At the LDA (VWN) level, ordered Mg0.5Zn0.5O (No. 166) shows a calculated E_g (direct) of 2.948 eV. In the lab, Mg0.5Zn0.5O (alloy, P63mc) shows a band gap of 4.5 eV (film). According to GGA-PBEsol, Cu7Ni (No. 225) (+1% (001) biaxial strain) has a DOS within ~0.2 eV of E_F of 0.324 states/eV per atom, a total energy per atom referenced to zero strain of 0.867 meV per atom and an average in-plane normal stress (+ tensile, − compressive) of 1.349 GPa. At the PET-OMAD-S (machine-learned potential) level, Cd2Se3Sn (No. 139) shows a V/N of 24 Å^3/atom. At the SevenNet-l3i5 (machine-learned potential) level, Pb2BiTaO6 (Fm-3m) shows a formation energy from the elements of -1.6 eV per atom. According to PET-OMat-S (machine-learned potential), HfN6Zr5 (No. 187) (+2% equibiaxial strain in (10-10), other strain components zero) has a total energy per atom referenced to zero strain of 16.21 meV per atom and an average in-plane normal stress (+ tensile, − compressive) of 10.38 GPa. At the r²SCAN level, ordered Ba0.5Sr0.5TiO3 (No. 123) (in the unit cell of BaSrHf2O6) (remark: doubtful) shows an average electron effective mass of 0.71 m_0. According to GGA-PBE, MgO (Pm-3n) has a V/N of 15 Å^3/atom. Measurements on MgO (Fm-3m) find a volume of 9.34 Å³/atom (diffraction). According to PET-MAD-S 1.6 (machine-learned potential), IrO4Sr2 (No. 139) (under 1.5 GPa pressure) has a V/N of 14 Å^3/atom. Measurements on IrO4Sr2 (I41/acd) at ambient pressure find a volume of 13.89 Å³/atom (diffraction). According to LDA, MnGeS2 (C2/m) has a highest spin magnetic moment among all atomic sites of 4.304 Bohr magnetons. At the GGA-PBEsol level, ordered YGa0.5In0.5N2 (No. 119) shows a formation energy from the elements of -1.1 eV per atom. According to SCAN, trigonal Te (P3221) has a calculated band gap of 0.0 eV. Measurements on it find a band gap of 0.32 eV (hexagonal, electrical conductivity). At the TPSS level, ordered Hf0.25Zr0.75O2 (No. 1) (remark: doubtful) shows an orientationally averaged effective hole mass (harmonic average) of 2.654 m_0. According to GGA-PBEsol, ordered Sn0.5Ge0.5 (No. 216) (-3% (001) biaxial strain) has a V/N of 28 Å^3/atom. At the GGA-PBE level, ordered In0.5Ga0.5N (No. 8) (uniaxial strain ε = +0.8% along [100]) shows a V/N of 14 Å^3/atom. At the GW (G0W0@PBE) level, SnGeSi2O8 (Pm) shows a calculated E_g (direct) of 4.488 eV. At the GGA-PBEsol level, AgCrF3 (No. 140) (AFM stacking of FM (101) layers) shows a magnetization M of 0.0 μ_B/atom. At the GGA-PBE level, Al2InN3 (No. 156) (uniaxial strain ε = +1% along [11-20]) (remark: without LO-TO splitting) shows a highest optical phonon frequency at Γ of 760 cm⁻¹. At the GGA-PBE level, CN3Nb4 (No. 25) (under 6 GPa pressure) shows a maximum distance from Nb to its first-shell neighbors of 2.247 Å and a ΔV/V_0 of -1.907 %. At the rev-vdW-DF2 level, ordered W0.5Mo0.5SSe (No. 187) (-3.6% (0001) biaxial strain) shows an out-of-plane strain ε_⊥ for the (0001) orientation of 1.645 %. At the LDA level, NiAs-type CrTe (No. 194) (+1.2% (11-20) biaxial strain) shows a magnetization M of 1.8 μ_B/atom. As measured, unstrained CrTe (P63/mmc) has a saturation moment per atom of 1.25 μB (0 K). At the GGA-PBEsol level, kotulskite (PdTe) shows a lowest optical-branch frequency at the BZ center (negative for an imaginary mode) of 77.56 cm⁻¹. According to RPBE, B1 CV has a DOS within ~0.2 eV of E_F of 0.580 states/eV per atom and an average Fermi velocity of 4.573 10⁵ m/s. At the MACE-MPA-0 (machine-learned potential) level, Co4ErSi (No. 187) (remark: without LO-TO splitting) shows a highest optical phonon frequency at Γ of 376 cm⁻¹. At the SevenNet-l3i5 (machine-learned potential) level, ordered Sc0.5Ga0.5N (No. 12) shows a formation energy from the elements of -1.0 eV per atom.